Computed values

## orthorhombic Cu2CaO3 in Pmmn, #59
OFR2 results
theoretical band gap Eg: 0.0 eV

## orthorhombic AuCu2RuLa4 in Pmm2, #25
HSE06 results
volume per atom: 26 Å³ per atom

## cubic Cu3Pt in Pm-3m, #221
LDA results
density of states within about 0.4 eV of the Fermi energy: 0.503 states/eV per atom

## monoclinic aluminum oxide(001) slab in P21/c, #14, t_film = 7.5 Å
BLYP results
electron affinity: 3.7 eV
lab value: Al2O3 (amorphous): electron affinity 3 eV

## orthorhombic ordered K0.2Na0.8I(100) slab in Immm, #71, t_film = 6.9 Å
r2SCAN+D3(BJ)-ATM results
electron affinity: 1.9 eV

## rhombohedral SnIn2SrO6 in R3, #146, Ba_{Sr} defect, on 1 of 4 sublattice sites
r²SCAN results
substitution energy E_sub: 0.6 eV

## Ga2TaSbO8 in Cmmm, neutral Ga vacancy, 24-atom cell
HSE06 results
remark: doubtful
theoretical largest eigenvalue gap in the neighborhood of the Fermi level: 1.853 eV

## Np2TaRh9 in P-3m1
r²SCAN results
remark: doubtful
volume per atom: 16 Å³ per atom

## tetragonal ZrY2Sb3(110) slab in I4/mmm, #139, t_film = 12.0 Å
MACE-MPA-0 (machine-learned potential) results
γ_surf: 0.5 J m-2

## Bi2S2Se in R-3m, sheet, 2 layers
r2SCAN+D3(BJ) results
cleavage energy Ecl: 0.3 J m-2

## tetragonal AlCu2LaMg(100) slab in I-4m2, #119, t_film = 8.3 Å
HSEsol results
theoretical band gap Eg: 0.0 eV

## orthorhombic Ni5Si in Pmmn, #59
r²SCAN results
formation energy: -0.3 eV per atom

## Ca2LuSbO6 in R-3, (11-20) surface, 8.6 Å film
PBEsol+D3 results
remark: doubtful: it includes the strain energy of another functional's geometry
γ_surf: 1.6 J m-2

## monoclinic In2GeTe6 in C2/c, #15
r²SCAN results
bulk modulus B0: 12 GPa

## tetragonal NiPdPtCo in I-4m2, #119
EAM (force field) results
bulk modulus B0: 211 GPa

## CaCu3 in R-3m, (11-20) surface, 6.2 Å film
optB88-vdW results
remark: doubtful
density of states within about 0.2 eV of the Fermi energy: 0.377 states/eV per atom

## InGaAsSb in P2221, (110) surface, 13.0 Å film
PBEsol+D3(BJ) results
ionization potential (IP): 4.6 eV

## monoclinic Nb5SiAs2 in C2/c, #15, H_{i}^0 defect, 32-atom host supercell, chemical potentials taken from the elemental phases
HSE06 results
remark: doubtful: it includes the strain energy of another functional's geometry
formation energy E_f: 0.1 eV

## Hf3S3Se2Te, Va_{S}^0 defect in a sheet, 36 atoms/cell
r²SCAN results
remark: doubtful
work function φ: 4.6 eV

## WIr7 in Fm-3m, neutral W-on-Ir antisite (next to 12 Ir), 32-atom cell, W-rich
OFR2 results
remark: doubtful
formation energy E_f: -1.2 eV

## monoclinic Ir2V4NbZr in Pm, #6
r²SCAN results
mean Nb–neighbor distance (14 nearest neighbors): 2.881 Å
mean V–neighbor distance (14 nearest neighbors): 2.870 Å

## trigonal platinum monoboride(10-10) slab in P-3m1, #164, t_film = 13.3 Å
r²SCAN results
nearest-neighbor distance averaged over all atoms: 2.037 Å
film thickness t from the outermost nuclear positions: 11.28 Å
minimum nearest-neighbour distance: 1.891 Å

## tetragonal NiPt2CoFe2 in P4mm, #99
mTASK results
theoretical band gap Eg: 0.0 eV

## tetragonal GaSc5Te4 in I4/m, #87, Va_{Te}^0 defect, 30 atoms/cell
HISS results
density of states within about 0.4 eV of the Fermi energy: 0.405 states/eV per atom

## Ta3W in P4/mmm, neutral Ta vacancy (next to 4 Ta and 4 W), 32-atom cell
r2SCAN+SOC results
remark: doubtful: the average over energy may be far from the value at the Fermi level itself, and can even change the other way
density of states within about 0.4 eV of the Fermi energy: 0.985 states/eV per atom

## Pd3AuTe8 in C2/m, neutral Te vacancy (site 3 of 3), 36-atom cell
HISS results
density of states within about 0.4 eV of the Fermi energy: 0.378 states/eV per atom

## 3R-silver aluminum oxide, Ge_{Ag} defect, Ge doping level: 25%
HSE06 results
theoretical largest eigenvalue gap in the neighborhood of the Fermi level: 1.050 eV
theoretical energy separation between the highest filled and lowest empty states: 0.000 eV
lab value: undoped AgAlO2 (3-layer polytype, R-3m): band gap 3.2 eV (powder, diffuse reflectance)

## monoclinic GaBi3O6(001) slab in P21/c, #14, t_film = 8.1 Å
HSE06 results
remark: doubtful: it includes the strain energy of another functional's geometry
γ_surf: 0.1 J m-2

## SrCu2O3 in Pmmn
HSE06 results
density of states within about 0.4 eV of the Fermi energy: 0.202 states/eV per atom

## rhombohedral Ga4Ir2Sc(0001) slab in R-3m, #166, t_film = 20.7 Å
r²SCAN results
γ_surf: 1.5 J m-2

## 1T-TiSe2 in P-3m1, Si substituting for Ti, 1 in 9
HSE06+D3(BJ) results
remark: doubtful: it includes the strain energy of another functional's geometry
substitution energy E_sub: 3.1 eV

## monoclinic In6AuPd5(001) slab in P2/m, #10, t_film = 14.0 Å
HSEsol results
work function φ: 4.6 eV